First-principles data

We ran LDA on NaCd$_{2}$InSe$_{2}$S$_{2}$ in Fmm2, orthorhombic and found that its mean atomic volume is 26.3 A^3/atom.
We ran r²SCAN on CaV$_{2}$O$_{6}$ in C2/m, monoclinic (under biaxial strain of -1.5% in the (001) plane) (remark: doubtful: two programs disagree under PBEsol) and found that its mean atomic volume is 13.9 A^3/atom.
We ran SG4 on ScAlGe in I4/mmm, tetragonal and found that its mean atomic volume is 17.6 A^3/atom.
We ran LDA on AgAlSn in F$\bar{4}$3m, cubic and found that its mean atomic volume is 21.0 A^3/atom.
We ran r2SCAN+D3(BJ)-ATM+SOC on PdInAgCu in P4mm, tetragonal and found that its mean atomic volume is 16.1 A^3/atom.
When CaO in P6$_{3}$/mmc, hexagonal is calculated with PET-OMAD-S (machine-learned potential), the mean atomic volume is 16.1 A^3/atom. Experiment gives CaO (Fm-3m) a volume of 13.95 Å³/atom (298 K, diffraction).
We ran rev-vdW-DF2 on Ni$_{2}$CuSn in I4/mmm, tetragonal and found that its mean atomic volume is 13.2 A^3/atom. As measured, Ni2CuSn (Fm-3m) has a volume of 13.05 Å³/atom (diffraction).
We ran PBEsol on ScPO$_{4}$ in P2/c, monoclinic and found that its mean atomic volume is 9.3 A^3/atom. As measured, ScPO4 (I41/amd) has a volume of 10.50 Å³/atom (diffraction).
We ran PBEsol on NbV$_{3}$Pt$_{6}$Zn$_{2}$ in I4mm, tetragonal and found that its mean atomic volume is 14.2 A^3/atom.
We ran HSE06 on TiWMo2Si8 in Pmmm and found that its mean atomic volume is 13.4 A^3/atom.
We ran HSE06 on SrAu$_{2}$O$_{2}$ in I4$_{1}$/amd, tetragonal and found that its mean atomic volume is 17.8 A^3/atom.
We ran r²SCAN on Au$_{2}$MgSiS$_{4}$ in Pmn2$_{1}$, orthorhombic and found that its mean atomic volume is 21.9 A^3/atom.